First-principles data

ErK3O3 (No. 185) by the learned potential PET-OMat, at its own relaxed structure and not DFT's -> equilibrium volume predicted by a machine-learned interatomic potential 20.86 Å3/atom, MLIP formation energy (MLIP-relaxed structures) -1.964 eV per atom, MLIP energy above competing phases (MLIP-relaxed structures) 74 meV atom⁻¹
cubic boron arsenide (No. 216) by evGW0 from PBE -> minimum direct band gap (evGW0) 4.27 eV [measured: smallest direct gap 4.12 eV (zinc blende, 300 K, spectroscopic ellipsometry)]
CaCl2 (P-3m1) by r²SCAN+rVV10 -> K_0 18 GPa
As3Na2RbZn3 (No. 194) by r²SCAN -> volume per atom 23.8 Å3/atom
NiOsTa2 (No. 225) by r²SCAN -> heat of formation -0.21 eV per atom
Cl6CrCs2Tl (No. 225) by r²SCAN+U+rVV10 -> volume per atom 30.2 Å3/atom
PtS6Sn2 (No. 162) by r²SCAN+rVV10 -> ρ 5.21 g/cc, crystal binding energy relative to isolated atoms 4.03 eV per atom
CRu3Ta (No. 221) by GGA-PBE -> heat of formation -0.08 eV per atom
C2CuN2Tl (No. 14) by r²SCAN -> magnetization M 0.00 μB/atom
zinc sulphate (ZnSO4) (No. 216) by HSE -> volume per atom 19.8 Å3/atom [measured: ZnSO4 (Pnma): volume 11.48 Å³/atom (diffraction)]
KSnAs (P63mc) by r²SCAN -> ρ 4.07 g/cc, decomposition energy (negative if stable) -39 meV atom⁻¹, crystal binding energy relative to isolated atoms 2.83 eV per atom
HfO7Ta2 (No. 46) by GGA-PBE -> heat of formation -2.99 eV per atom
CrF6K2Mg (No. 65) by r²SCAN+U -> magnetization M 0.00 μB/atom
quartz (silica) (No. 154) by GGA-PBE -> volume per atom 13.4 Å3/atom [measured: volume 12.56 Å³/atom (diffraction)]
F3KPb (No. 63) by r²SCAN+rVV10 -> ρ 5.48 g/cc, decomposition energy (negative if stable) 56 meV atom⁻¹, crystal binding energy relative to isolated atoms 4.02 eV per atom
SnSr2 (No. 189) by GGA-PBE -> ρ 4.17 g/cc, decomposition energy (negative if stable) 29 meV atom⁻¹, crystal binding energy relative to isolated atoms 2.73 eV per atom, total density of states (TDOS) at E_F 0.04 per eV per atom [measured: SnSr2 (NiSiTi type, Pnma): density 4.29 g/cm³ (X-ray diffraction)]
Li5Sb (P6/mmm) by GGA-PBE -> magnetization M 0.00 μB/atom
Na2Li2PbO4 (Cmcm) by r²SCAN -> magnetization M 0.00 μB/atom
AsFeMgO5 (No. 15) by PBE+U -> calculated minimum vertical gap between the valence and conduction bands 1.81 eV
ReRu2Ta3 (No. 164) by GGA-PBE -> ρ 15.98 g/cc, decomposition energy (negative if stable) 12 meV atom⁻¹, crystal binding energy relative to isolated atoms 7.96 eV per atom, total density of states (TDOS) at E_F 1.11 per eV per atom
BeCuP (No. 216) by r²SCAN -> ρ 4.56 g/cc, decomposition energy (negative if stable) 78 meV atom⁻¹, crystal binding energy relative to isolated atoms 3.85 eV per atom
silver nitrate (AgNO3) (No. 161) by r²SCAN -> heat of formation -0.30 eV per atom [measured: AgNO3 (Pbca): formation enthalpy -124.4 kJ/mol (298 K)]
Rb2SnO3 (Cmcm) by an optimally tuned hybrid (PBE-based, with a spin-orbit correction) -> calculated lowest direct band gap minus fundamental band gap from the optimally tuned hybrid 0.00 eV
Hg4CdO5 (Ama2) by r²SCAN+rVV10 -> ρ 10.62 g/cc, decomposition energy (negative if stable) 19 meV atom⁻¹, crystal binding energy relative to isolated atoms 2.46 eV per atom
Hf4N9Zr5 (No. 139) by r²SCAN -> ρ 10.08 g/cc, decomposition energy (negative if stable) 2 meV atom⁻¹, crystal binding energy relative to isolated atoms 7.31 eV per atom, total density of states (TDOS) at E_F 0.29 per eV per atom
Cu2Na3Se4Y (No. 11) by HSE -> calculated band-gap energy 1.86 eV
Mg2ZnN2 (P63/mmc) by r²SCANh -> calculated minimum vertical gap between the valence and conduction bands 1.38 eV, ρ 3.91 g/cc
BaAuSnGe2 (I4mm) by r²SCAN -> magnetization M 0.00 μB/atom
Rb2CuMo2Br9 (R3m) by r²SCAN -> max. atomic moment 1.89 Bohr magnetons, μ_0M_s 0.00 T
RbCo2H6 (Fd-3m) by r²SCAN -> magnetization M 0.11 μB/atom
NaPZn (No. 189) by LAK -> calculated band-gap energy 0.18 eV
V5Si3 (I4/mcm) by GGA-PBE -> volume per atom 13.1 Å3/atom [measured: volume 13.21 Å³/atom (diffraction)]